Benchmark for SrMg2N2 (P-3m1)

Lattice constant c: calculated: PBEsol 6.319 Å; PBE 6.397 Å; r2SCAN 6.348 Å | experiment: 6.359 Å
Lattice constant a: calculated: PBEsol 3.605 Å; r2SCAN 3.61 Å; PBE 3.639 Å | experiment: 3.622 Å